Simulation summary

With DFT-PBE, we obtain for monoclinic Al<sub>3</sub>GaIn<sub>2</sub>As<sub>6</sub> (#8) (+2% biaxial strain in the (010) plane, other dimensions held) an average nearest-neighbor distance of 2.546 Å, a shortest bond length from Ga to its first coordination sphere of 2.538 Å and a maximum first-shell bond length around gallium of 2.565 Å. With DFT-PBE, we obtain for cubic Ag2O (Pn-3m) (-0.8% biaxial strain in the (001) plane) a mass density of 6.894 g/cm³, an average nearest-neighbor distance of 2.085 Å, a shortest bond length from Ag to its first coordination sphere of 2.085 Å, a maximum first-shell bond length around silver of 2.085 Å and a relative change in the (001) interplanar spacing of 1.518 %. In experiments on unstrained Ag2O (cubic, Pn-3m), the density is 7.22 g/cm³ (298 K). Calculations on a two-dimensional (2D) nanosheet of BiSbTe<sub>3</sub> with DFT-PBE yield a harmonic mean of the directional hole effective masses of 0.707 m_0. Calculations on Hg2AsI (R3m) with revPBE yield a density of states N(E) averaged over approximately E<sub>F</sub> ± 0.2 eV of 0.079 states/eV per atom. With SevenNet-0+D3(BJ) (machine-learned potential), we obtain for orthorhombic TaBiF<sub>8</sub> (#65) (at 1.5 GPa) a volume per atom of 13 A^3/atom. Calculations on a two-dimensional (2D) nanosheet of SiV<sub>2</sub>MoO<sub>10</sub> (+0.75% uniaxial strain in its plane, at right angles to a shortest lattice vector) with DFT (LDA) yield a VBM depth below vacuum of 8.5 eV. With DFT (LDA), we obtain for orthorhombic ZnSiO<sub>3</sub> (#72) (started as Ibam) a theoretical band gap E<sub>g</sub> of 3.6 eV. Calculations on NaMnP3O9 (P-6c2) with PBE+U yield a formation energy from the elements of -2.6 eV atom⁻¹. Calculations on hexagonal BiCd<sub>2</sub> (#194) with DFT-r2SCAN yield a theoretical band gap E<sub>g</sub> of 0.0 eV. With PBE+D4, we obtain for monoclinic AlGa<sub>2</sub>InO<sub>6</sub> (#8) (+1.6% biaxial strain in the (001) plane) (remark: doubtful) a harmonic mean of the directional hole effective masses of 0.919 m_0. Calculations on BeCd2S2Se (P3m1) with DFT-PBEsol yield an effective mass of electrons of 0.13 m_0. With DFT (LDA), we obtain for orthorhombic Ru<sub>3</sub>C (#63) (at 6 GPa) a density of states N(E) averaged over approximately E<sub>F</sub> ± 0.2 eV of 0.927 states/eV per atom. With PBE0, we obtain for cubic TiBaO<sub>3</sub> (#221) (on the lattice of PbTiO3) a theoretical band gap E<sub>g</sub> of 4.0 eV. In the lab, unstrained TiBaO3 (Pm-3m) shows a band gap of 3.41 eV (thermal gap from high-temperature equilibrium conductivity (above 600 C), conductivity minimum vs PO2). With HSE06@PBE, we obtain for a sheet of GeSb2Te4 a theoretical minimum direct energy gap of 1.097 eV. With MACE-MPA-0 (machine-learned potential), we obtain for Fe2Co2PtAu3 (P4mm) a formation energy from the elements of 0.1 eV atom⁻¹. With DFT-PBEsol, we obtain for rhombohedral ZnCd<sub>4</sub>O<sub>5</sub> (#166) (-0.8% biaxial strain in the (0001) plane) a volume per atom of 12 A^3/atom. With DFT-PBEsol, we obtain for monoclinic Zn<sub>4</sub>Cd<sub>3</sub>MgO<sub>8</sub> (#8) a unit cell dimension a of 11.85 Å, a lattice parameter b of 6.705 Å, a lattice parameter c of 5.329 Å, a mass density of 5.893 g/cm³, an average nearest-neighbor distance of 2.002 Å and a β (conventional cell) of 90.46 deg. Calculations on monoclinic VHf<sub>2</sub>N<sub>3</sub> (#11) with PET-OMat-S (machine-learned potential) yield a formation energy from the elements of -1.5 eV atom⁻¹. Calculations on zhangpeishanite (BaFCl) (at 4.5 GPa) with r2SCAN+D4 yield a volume per atom of 21 A^3/atom. As measured, BaFCl (P4/nmm) at ambient pressure has a volume of 23.56 Å³/atom (diffraction). With DFT-PBE, we obtain for Hf4Cr2CN (P-3m1) a total magnetic moment per atom of 0.6 μB/atom. Calculations on InGaPSb (R3m) (at 3 GPa) with DFT-PBEsol yield a C<sub>33</sub> of 132.6 GPa, a C<sub>44</sub> of 26.21 GPa, an isotropic Poisson ratio (VRH) of 0.307, a longitudinal sound velocity v<sub>l</sub> (polycrystalline) of 4.589 km/s, a polycrystalline shear wave velocity of 2.419 km/s and a Debye temperature from elastic constants of 272.9 K. Calculations on tetragonal ZnSnO<sub>2</sub> (#99) (at 1 GPa) with PBE+D3(BJ) yield a theoretical band gap E<sub>g</sub> of 0.9 eV. With DFT-PBEsol, we obtain for rhombohedral BePbS<sub>2</sub> (#166) a mass density of 6.445 g/cm³, an average nearest-neighbor distance of 2.519 Å, a unit cell dimension a of 3.590 Å, a lattice parameter c of 19.41 Å and a ⟨d⟩ from the Be site to its 6 NNs of 2.386 Å. With MACE-MPA-0 (machine-learned potential), we obtain for Gd2ScAlO6 (P4/mmm) (remark: without LO-TO splitting) a highest Γ-point phonon frequency of 787 cm⁻¹. With DFT-PBEsol, we obtain for orthorhombic Ti<sub>3</sub>WO<sub>8</sub> (#21) (+1.5% biaxial strain in the (010) plane) a largest atomic spin magnetic moment of 0.259 μ_B, an elastic strain energy of 4.260 meV per atom and a direction-averaged in-plane stress σ<sub>ip</sub> (positive for tension) of 4.136 GPa. Calculations on rhombohedral SnGe<sub>5</sub>N<sub>8</sub> (#166) with DFT-r2SCAN (remark: doubtful: it includes the strain energy of another functional's geometry) yield a formation energy from the elements of 0.0 eV atom⁻¹. Calculations on monoclinic In<sub>4</sub>AlP<sub>4</sub>Bi (#8) with SevenNet-0 (machine-learned potential) (remark: without LO-TO splitting) yield a highest Γ-point phonon frequency of 397 cm⁻¹. Calculations on tetragonal Sn<sub>4</sub>RuMg (#140) (-2.4% biaxial strain in the (001) plane) with DFT-r2SCAN yield a density of states N(E) averaged over approximately E<sub>F</sub> ± 0.4 eV of 0.198 states/eV per atom. Calculations on GaPb3 (Fm-3m) with DFT-PBE yield a volume per atom of 29 A^3/atom. With PBE0, we obtain for monoclinic ZrSi<sub>2</sub>N<sub>4</sub> (#6) (-1% uniaxial strain along [100]) a theoretical band gap E<sub>g</sub> of 4.0 eV. With PET-OMat-S (machine-learned potential), we obtain for β-Fe2PO5 (I41/amd) (-1% uniaxial strain along [110]) (remark: doubtful: this method may have relaxed the cell to another structure than the given one) an elastic strain energy of -0.393 meV per atom and a longitudinal stress in uniaxial tension (+) or compression (−) of -2.167 GPa. With PBE+D3, we obtain for orthorhombic Al<sub>5</sub>NP<sub>4</sub> (#44) (+1.6% uniaxial strain along [010]) an effective mass of electrons of 0.43 m_0.